Simulation summary

We ran SevenNet-l3i5 (machine-learned potential) on Nb₂CrN₃ in P-6m2 (remark: without LO-TO splitting) and found that its top optical phonon is 739 cm⁻¹. When Sc₃BSn in Pm-3m (ε_[111] = +1%, uniaxial) is calculated with GGA-PBE (remark: without LO-TO splitting), the top optical phonon is 468 cm⁻¹. When Si2GeSn in Pmm2 (+1.5% shear strain between [100] and [001]) is calculated with PET-MAD-S 1.6 (machine-learned potential) (remark: without LO-TO splitting), the top optical phonon is 455 cm⁻¹. When B2 TiRu in Pm-3m (at 1.5 GPa) is calculated with DFT-LDA (remark: without LO-TO splitting), the top optical phonon is 237 cm⁻¹. When GeSi₃ in P3m1 (under biaxial strain of -2.4% in the (0001) plane) is calculated with GGA-PBEsol (remark: without LO-TO splitting), the top optical phonon is 515 cm⁻¹. In experiments on Si0.75Ge0.25 (diamond-type random alloy, Fd-3m), the highest zone-centre phonon is 502 cm⁻¹ (film, 300 K, Raman scattering). When an atomically thin sheet of indium monotelluride (using the InSe cell parameters) is calculated with optB88-vdW (remark: without LO-TO splitting), the top optical phonon is 216 cm⁻¹. When Al3Sb2Bi in I-4m2 is calculated with PET-OMat-S (machine-learned potential) (remark: without LO-TO splitting), the top optical phonon is 318 cm⁻¹. When CaBe₂CS in P3m1 is calculated with SevenNet-l3i5 (machine-learned potential) (remark: without LO-TO splitting), the top optical phonon is 837 cm⁻¹. When Sc3YN in Pm-3m is calculated with GGA-PBE (remark: without LO-TO splitting), the top optical phonon is 272 cm⁻¹. When Fe₇Pt in Cmmm is calculated with PET-OMat-S (machine-learned potential) (remark: without LO-TO splitting), the top optical phonon is 289 cm⁻¹. When NaLiMn2O4 in P2/m is calculated with MACE-MPA-0 (machine-learned potential) (remark: without LO-TO splitting), the top optical phonon is 562 cm⁻¹. When L21 AuAgZn₂ is calculated with GGA-PBE (remark: without LO-TO splitting), the top optical phonon is 142 cm⁻¹. When Cu₃GaN in Pm-3m is calculated with AM05 (remark: without LO-TO splitting), the top optical phonon is 531 cm⁻¹. We ran PET-MAD-S 1.6 (machine-learned potential) on CsRbZrF6 in P3m1 (remark: without LO-TO splitting) and found that its top optical phonon is 560 cm⁻¹. When In₂AsSb in P3m1 (pressure: 1.5 GPa) is calculated with GGA-PBEsol (remark: without LO-TO splitting), the top optical phonon is 213 cm⁻¹. We ran GGA-PBEsol on SnSi₃C₄ in P-43m (remark: without LO-TO splitting) and found that its top optical phonon is 786 cm⁻¹. We ran PET-MAD-S 1.6+D3(BJ) (machine-learned potential) on beta-GaSe in P63/mmc (-1.5% biaxial strain in the (0001) plane) (remark: without LO-TO splitting) and found that its top optical phonon is 311 cm⁻¹. When unstrained GaSe (hexagonal layered (beta), P63/mmc) is measured, the highest zone-centre phonon is 306.4 cm⁻¹ (single crystal, Raman scattering). We ran SevenNet-0 (machine-learned potential) on PbTi₂HfS₆ in P4/mmm (remark: doubtful: it relaxed to a cell whose proportions differ from the given one's by over 8%; without LO-TO splitting) and found that its top optical phonon is 437 cm⁻¹. When GdGa3O6 in C2/m is calculated with MACE-MPA-0 (machine-learned potential) (remark: without LO-TO splitting), the top optical phonon is 718 cm⁻¹. We ran DFT-LDA on SnSi₅ in P3m1 (remark: without LO-TO splitting) and found that its top optical phonon is 488 cm⁻¹. When TiWO₅ in Pmc2₁ is calculated with PET-OMAD-S (machine-learned potential) (remark: without LO-TO splitting), the top optical phonon is 1032 cm⁻¹. We ran GGA-PBEsol on MgCd₂ZnSe₄ in P3m1 (remark: without LO-TO splitting) and found that its top optical phonon is 299 cm⁻¹. We ran r²SCAN on a sheet of PbSe (+1% uniaxial strain in its plane, at right angles to a shortest lattice vector) (remark: without LO-TO splitting) and found that its top optical phonon is 179 cm⁻¹. When TaNbC₂ in Pmm2 is calculated with PET-OMAD-S (machine-learned potential) (remark: without LO-TO splitting), the top optical phonon is 543 cm⁻¹. When a sheet of MoSSe (+4.8% biaxial strain in its plane) is calculated with GGA-PBEsol (remark: without LO-TO splitting), the top optical phonon is 416 cm⁻¹. When TiAg3 in Pm-3m is calculated with GGA-PBEsol (remark: without LO-TO splitting), the top optical phonon is 188 cm⁻¹. We ran Stillinger-Weber (force field) on Hg₄SSe₂Te in Pm (remark: without LO-TO splitting) and found that its top optical phonon is 325 cm⁻¹. When indium(III) antimonide is calculated with revTPSS (remark: without LO-TO splitting), the top optical phonon is 171 cm⁻¹. In experiments on it, the highest zone-centre phonon is 179.6 cm⁻¹ (zincblende, 300 K, polarized micro-Raman). When HgZn₃Se₂Te₂ in Pmm2 (+1.5% [100] uniaxial strain, lateral dimensions fixed) is calculated with GGA-PBEsol (remark: without LO-TO splitting), the top optical phonon is 205 cm⁻¹. We ran GGA-PBEsol on wurtzite BeO in P63mc (+3% uniaxial strain along [0001], other dimensions held) (remark: without LO-TO splitting) and found that its top optical phonon is 852 cm⁻¹. Experimentally, unstrained BeO (bromellite, P63mc) has a highest zone-centre phonon of 1097 cm⁻¹ (Raman). When BaPbHf₂O₆ in Pmm2 is calculated with MACE-MPA-0 (machine-learned potential) (remark: without LO-TO splitting), the top optical phonon is 710 cm⁻¹. We ran PET-MAD-S 1.6 (machine-learned potential) on Al3InN4 in P-43m (at 4.5 GPa) (remark: without LO-TO splitting) and found that its top optical phonon is 722 cm⁻¹.